Simulation summary

According to PBE0, Na3PuO4 (Fmmm) (+3.6% biaxial strain in the (001) plane, other dimensions held) has a largest spin moment on one atom of 2.751 μB, an energy relative to the unstrained cell of 15.61 meV/atom and a mean in-plane stress, positive in tension of 4.888 GPa.
According to WC, tetragonal PdFeCl4 (I-4, tetragonal) (90° spiral magnetic order) has a largest spin moment on one atom of 3.484 μB and an energy relative to the parallel start of 26.19 meV per Fe atom.
At the SCAN level, β-MnO2 (P42/mnm) (+1.5% biaxial strain in the (001) plane) shows a largest spin moment on one atom of 2.608 μB. In the lab, unstrained MnO2 (rutile, P42/mnm) shows an ordered moment of 2.34 μB (for Mn, neutron scattering).
At the DFT-HSE06 level, CeAu6Si2 (P4/mmm) shows a largest spin moment on one atom of 0.978 μB.
According to DFT-r2SCAN, stannite-type CuMn2InSe4 (+1% [110] uniaxial strain, lateral dimensions fixed) has a largest spin moment on one atom of 4.368 μB, an energy relative to the unstrained cell of 0.648 meV/atom and a uniaxial stress, positive in tension of 0.841 GPa.
According to DFT (LDA), K2MnCl4Br2 (I4/mmm) has a largest spin moment on one atom of 2.781 μB, a magnetocrystalline anisotropy (positive for an easy axis) of -0.050 meV/atom, a magnetocrystalline anisotropy per volume (positive for an easy axis) of -0.306 MJ/m³ and an orbital moment of the most magnetic element of 0.000 μB.
At the SCAN level, C14H12CoN2O10 (P-1) (remark: doubtful: the run may have ended in a false, metastable or unconverged electronic or spin state) shows a largest spin moment on one atom of 0.964 μB.
At the DFT-HSE06 level, monoclinic C14H24N2NiO15P4 (C2/c, monoclinic) (at 4 GPa) shows a largest spin moment on one atom of 1.736 μB.
At the WC level, cubic barium iron tantalate (Fm-3m, cubic) (120° spiral magnetic order) shows a largest spin moment on one atom of 3.945 μB and an energy relative to the parallel start of -21.78 meV per Fe atom.
According to mBEEF, tetragonal UPt2Si2 (I4/mmm, tetragonal) has a largest spin moment on one atom of 2.316 μB. Measurements on UPt2Si2 (P4/nmm) find an ordered moment of 1.67 μB (for U).
At the DFT-PBEsol level, orthorhombic Ca2Co2CuO5 (Amm2, orthorhombic) (-1% biaxial strain parallel to (001)) shows a largest spin moment on one atom of 1.441 μB.
At the AK13 level, monoclinic MgCrF5 (C2/c, monoclinic) (keeping the MnCrF5 lattice) shows a largest spin moment on one atom of 2.925 μB.
At the DFT-HSE06 level, orthorhombic NiVO4 (Imma, orthorhombic) (-1.2% biaxial strain parallel to (001)) shows a largest spin moment on one atom of 0.898 μB.
At the CAM-B3LYP level, MnRe2O8 (P-3m1) (remark: not the ground state) shows a largest spin moment on one atom of 4.549 μB.
According to r2SCAN-L, AgFeO2 (P63/mmc) (spins up-up-down-down) has a largest spin moment on one atom of 0.991 μB and an energy relative to the parallel start of 4.127 meV per Fe atom.
According to DFT-HSE06, orthorhombic PuIn2 (Cmmm, orthorhombic) (+0.75% biaxial strain parallel to (100)) (remark: not the ground state; doubtful: the result may have an error that comes from the set-up or the analysis) has a largest spin moment on one atom of 5.015 μB.
At the revPBE0 level, cubic C4H12Br4FeAs (F-43m, cubic) (under +1.5% shear between [001] and [110]) shows a largest spin moment on one atom of 3.959 μB.
According to HSE06+D3(BJ), trigonal VW3S3Se5 (P3m1, trigonal) has a largest spin moment on one atom of 1.220 μB.
At the HSE03 level, Sr3NiAs2O9 (P-3m1) (on the lattice of Sr3NiSb2O9) shows a largest spin moment on one atom of 1.774 μB.
At the DFT-PBEsol level, FeIr2 (P-3m1) (spins up-up-down) shows a largest spin moment on one atom of 2.394 μB, a density of states within about 0.4 eV of the Fermi level of 1.091 states/eV per atom and a spin polarisation near the Fermi level of -4.63 %.
At the r2SCAN+rVV10 level, tetragonal K3MnCl5 (I4/mcm, tetragonal) shows a largest spin moment on one atom of 4.363 μB.
According to DFT-PBEsol, orthorhombic MgCoO2 (Pmmm, orthorhombic) has a largest spin moment on one atom of 2.316 μB.
At the rev-vdW-DF2 level, Zn2CrS4 (P1) (remark: not the ground state) shows a largest spin moment on one atom of 1.097 μB and an energy relative to the I-42m order of 45.89 meV/atom.
At the DFT-r2SCAN level, hexagonal plutonium(III) chloride (P63/mmc, hexagonal) shows a largest spin moment on one atom of 4.802 μB.